Within r2SCAN, a monoclinic CuRh(SO₄)₂(001) slab (C2/m) (top layer half a plane of Cu, then O) is found to have a direction-averaged surface stress (tensile positive) of -0.5 N/m. Sm on Lu's site in Lu2WO6 (P212121) (site 4a at 0.04 0.22 0.87, in the growth that favours it most) was studied in r²SCAN with HSE06 band edges (remark: further charges may be stable), where its formation energy (E_F = E_g/2) equals 0.17 eV. Carbon replacing indium (C_{In}) in cubic ZrAuIn (F-43m) was studied in r²SCAN with HSE06 band edges, where its charge-state transition level (+/0) referenced to the VBM equals 0.33 eV, its donor ionization energy (+/0) equals 0.35 eV, its acceptor ionization energy (0/-) equals 0.40 eV, its charge-state transition level (0/-) under the CBM equals 0.28 eV, its charge-state transition level (-/2-) referenced to the VBM equals 0.59 eV and its charge-state transition level (-/2-) under the CBM equals 0.09 eV. Mg on Cu's site in AgCu2PS4 (I-42m) was studied in DD-RSH-CAM, where its charge-state transition level (+/-) referenced to the VBM equals 2.33 eV and its charge-state transition level (+/-) under the CBM equals 0.61 eV. an orthorhombic ZrVAl(101) slab (Imma) (top layer VAl₂, then Zr and, on the other side, top layer Zr, then V) was studied in r2SCAN, where its surface energy γ̄ (mean of top and bottom surfaces) equals 1.99 J/m² and its mean tensile surface stress τ (in-plane average) equals 0.8 N/m. A barium vacancy (V_{Ba}) in tetragonal Ba₂InO₃F (P4/nmm) (multiplicity 2, Wyckoff letter c, fractional position 0.25, 0.25, 0.38) was studied in r²SCAN with HSE06 band edges (remark: further charges may be stable), where its charge-state transition level (-/2-) referenced to the VBM equals 0.77 eV and its charge-state transition level (-/2-) under the CBM equals 2.85 eV. a rhombohedral caesium germanium bromide(11-20) slab (R3m) (top layer Br, then CsGeBr) was studied in r²SCAN+rVV10, where its perpendicular relaxation of the outermost bromine atoms away from the slab's central plane equals -0.27 Å. a tetragonal AuSn₄(001) slab (I4₁/a) (top layer half a plane of Au, then 2 Sn) was studied in r2SCAN, where its direction-averaged surface stress (tensile positive) equals -0.1 N/m. Within r2SCAN, the (11-20) surface of CuSCN (P63mc) (ending in CuSCN over CuSCN, from the bulk band edges) is found to have an IP of 4.89 eV. In the lab, CuSCN (P63mc) shows an ionisation energy of 5.67 eV (film, UPS). Within HSE06, manganese replacing copper (Mn_{Cu}) in cuprite dicopper oxide (remark: further charges may be stable) is found to have a zero-phonon line (ZPL) for hole capture at q = 0 of 1.37 eV, an E_rel (h⁺ capture at q = 0) of 0.11 eV, an average phonon energy for hole capture in charge state 0 of 40 meV, a classical NMP hole-capture barrier (initial charge state 0) of 3.62 eV, a peak emission energy E_em for hole capture at charge 0 (if radiative) of 1.26 eV and a full width at half maximum of the emission band at 300 K for hole capture at charge 0 of 0.19 eV. Within r²SCAN+U, a neutral oxygen vacancy (V_{O}) in majindeite (Mg₂Mo₃O₈) (Wyckoff position 2a at (0, 0, 0.05), O-rich limit) (remark: may be in an excited spin state) is found to have an energy of formation of 4.48 eV. Within r²SCAN+rVV10 with HSE06 band edges, O vacancy in O1-NiO2 (P-3m1) is found to have a charge-state transition level (+/0) referenced to the VBM of 0.93 eV, a donor ionization energy (+/0) of 1.55 eV, an acceptor ionization energy (0/-) of 1.79 eV and a charge-state transition level (0/-) under the CBM of 0.69 eV. a monoclinic CoSi₃P₃(100) slab (P2₁) (top layer half a plane of Si, then 2 P, Si and Si, from the bulk band edges) was studied in r2SCAN, where its IP equals 5.52 eV. Within r²SCAN+rVV10, tetragonal Cu₂WTe₄ (P-42m) is found to have an ionisation energy of the monolayer of 4.76 eV, a χ (monolayer) of 3.97 eV, a geometric thickness of one layer (without vdW radii) of 3.12 Å, a layer strain upon isolation from the bulk of 0.2 %, an interlayer spacing in the crystal of 6.03 Å and a shortest interatomic distance between layers of 4.06 Å. Within r²SCAN+rVV10, rhombohedral BaSrPdCu (R3m) is found to have a computed monolayer band gap of 0.00 eV. Within PBE0, the carbon-zinc pair (C_{O}–Zn_{In}) in cubic indium sesquioxide (remark: C_O–Zn_In(+5) may not be converged; C_O(+6) may not be converged) is found to have an E_bind (positive if bound) for C_{O}⁶⁺ + Zn_{In}⁻ → (C_{O}-Zn_{In})⁵⁺ of 3.81 eV.